Computed values

PBE run on cubic ZrPtGe (F-43m) finished: volume = 20 Å³ per atom; vs measured: ZrPtGe (Pnma): volume 16.91 Å³/atom (295 K, diffraction)
PBEsol run on marcasite-type RuAs2 (Pnnm), at 4 GPa finished: volume = 16 Å³ per atom; vs measured: RuAs2 (Pnnm) at ambient pressure: volume 16.61 Å³/atom (diffraction)
LAK run on rhombohedral GaAlN2 (R-3m) finished: volume = 9 Å³ per atom
PBEsol run on trigonal PbNb2O6 (lead metaniobate) (P-31m) finished: volume = 14 Å³ per atom; vs measured: PbNb2O6 (R3m): volume 13.62 Å³/atom (diffraction)
PBEsol run on hcp rhenium finished: volume = 15 Å³ per atom; vs measured: volume 14.71 Å³/atom (diffraction)
PET-OMAD-S (machine-learned potential) run on trigonal In2GaAs3 (P-3m1) finished: volume = 21 Å³ per atom
r2SCAN run on rock-salt CaS (Fm-3m) finished: volume = 23 Å³ per atom; vs measured: volume 23.03 Å³/atom (diffraction)
PBE run on trigonal AlBP2 (P3m1), under uniaxial strain of +3% in the [1-100] direction finished: volume = 16 Å³ per atom